DFT results

Q: What does PET-OMat-S (machine-learned potential) give for the V-Au compound V$_{2}$Au (C2/m, #12) (uniaxial [001] strain of -0.8%)?
A: The wavenumber of the lowest-lying optical phonon at the Brillouin zone centre (negative if imaginary) is 92.59 1/cm.

Task: estimate the SevenNet-0 (machine-learned potential) result for the Rh-Pd-Ag compound RhPdAg$_{4}$ (Pmmm, #47).
Answer: wavenumber of the lowest-lying optical phonon at the Brillouin zone centre (negative if imaginary) 35.17 1/cm

Task: estimate the HSE06 result for Cu2SnSTeSe (P2_1).
Answer: hole conductivity effective mass (directional harmonic mean) 0.354 m_0 and ΔH$_{mix}$ relative to Cu$_{2}$SnSSe$_{2}$ (Cmc21) and Cu$_{2}$SnSTe$_{2}$ (Cmc21) 4.844 meV atom⁻¹

Task: estimate the PBEsol+SOC result for CsZn4P2As (P4/mmm) (remark: doubtful: differences from other cells or methods may come from unequal k-meshes, smearings or other settings).
Answer: C$_{44}$ 21.42 GPa

Q: What does HSEsol give for the Fe-Pt-Ni compound FePt$_{2}$Ni (P4/mmm, #123) (-2.25% strain along the [001] axis, no transverse cell relaxation)?
A: The computed band gap is 0.0 eV.

Q: What does PBEsol give for AsLi$_{3}$O$_{4}$ (I-42m, #121) (remark: without LO-TO splitting)?
A: The highest phonon wavenumber at q = 0 (without LO–TO splitting) is 775 1/cm.
Experimentally, AsLi3O4 (Pnma) has a highest zone-centre phonon of 888 cm⁻¹ (powder, infrared absorption).

Task: estimate the PBEsol result for the In-Ga-Bi compound InGaBi$_{2}$ (P-4m2, #115).
Answer: atomic volume 35 Å3/atom

Q: What does rVV10 give for lithium mercury bromide (LiHgBr$_{3}$) (C2/m, #12) (under biaxial strain of +0.5% in the (001) plane)?
A: The wavenumber of the lowest-lying optical phonon at the Brillouin zone centre (negative if imaginary) is 14.61 1/cm.

Task: estimate the PBEsol+DMFT result for BMo$_{2}$P (P6$_{3}$/mmc, #194).
Answer: largest long-lived d-shell local moment in the paramagnetic state 0.086 μ_B, maximum instantaneous local moment of a d shell 1.724 μ_B and quasiparticle mass renormalization 1.096

Task: estimate the HISS result for Be$_{2}$STe$_{3}$Zn$_{2}$ (Pmm2, #25).
Answer: bulk modulus B$_{0}$ 63 GPa

Task: estimate the r²SCAN result for the Nb-Ru compound Nb$_{3}$Ru (Fm-3m, #225) (at 5 GPa).
Answer: electronic density of states near the Fermi level (within about 0.2 eV) 0.539 states/eV per atom and mean magnitude of the group velocity on the Fermi surface 5.630 10⁵ m/s

Task: estimate the PBEsol result for V2MoZn (P4/nmm).
Answer: bulk modulus B$_{0}$ 173 GPa

Task: estimate the PET-OMat-S (machine-learned potential) result for GaAlN2 (R3m) (-1% uniaxial strain along [11-20]).
Answer: atomic volume 11 Å3/atom

Task: estimate the r2SCAN+rVV10 result for the Y-Pt-Ni-Al compound Y$_{2}$Pt$_{3}$NiAl$_{2}$ (P3m1, #156).
Answer: electronic density of states near the Fermi level (within about 0.2 eV) 0.538 states/eV per atom

Task: estimate the LDA result for cobalt aluminum germanide (Co$_{4}$Al$_{3}$Ge) (P4/mmm, #123) (under biaxial strain of -1% in the (001) plane).
Answer: electronic density of states near the Fermi level (within about 0.2 eV) 0.634 states/eV per atom, spin polarization near the Fermi level 8.32 % and maximum atom-resolved spin moment 0.404 μ_B

Task: estimate the HSE06 result for rubidium zinc antimonide (Rb$_{4}$ZnSb$_{2}$) (R-3m, #166).
Answer: atomic volume 48 Å3/atom

Q: What does r2SCAN0 give for ScAl3Si2O10 (Pnn2)?
A: The computed band gap is 7.9 eV.

Task: estimate the PBEsol result for CuF$_{6}$Ge (P-1, #2) (under biaxial strain of -1.5% in the (001) plane).
Answer: maximum atom-resolved spin moment 0.749 μ_B, strain energy E$_{s}$ 0.697 meV atom⁻¹ and half-trace of the in-plane stress tensor (compression negative) -0.642 GPa

Task: estimate the r²SCAN result for Cd$_{6}$S$_{2}$Se$_{5}$Zn (R3m, #160).
Answer: average electron effective mass 0.11 m_0

Q: What does PET-OMat-S (machine-learned potential) give for the Hf-Sc-Zn compound Hf$_{3}$Sc$_{2}$Zn (P4/mmm, #123)?
A: The C$_{44}$ is 53.07 GPa, the Poisson's ratio (Voigt–Reuss–Hill average) is 0.301, the longitudinal wave speed c$_{L}$ in a polycrystal is 3.833 km s⁻¹, the v$_{t}$ (polycrystal) is 2.046 km s⁻¹ and the θ$_{D}$ from elastic constants is 244.7 K.

Task: estimate the HSE06 result for the Mg-Ti-Nb-Pb compound Mg$_{6}$Ti$_{2}$NbPb$_{3}$ (C2/m, #12).
Answer: electronic density of states near the Fermi level (within about 0.4 eV) 0.443 states/eV per atom

Q: What does AM05 give for zirconium cobalt nickel silicide (ZrCoNiSi$_{2}$) (I-4m2, #119) (+2% strain along the [001] axis, no transverse cell relaxation)?
A: The magnetization M is 0.0 Bohr magnetons per atom.

Task: estimate the HSE12s result for Ti4MoAl3 (P4/mmm).
Answer: electronic density of states near the Fermi level (within about 0.2 eV) 0.449 states/eV per atom

Task: estimate the PBEsol result for Au$_{2}$BaSeSiTe$_{3}$ (P1, #1) (remark: without LO-TO splitting).
Answer: highest phonon wavenumber at q = 0 (without LO–TO splitting) 375 1/cm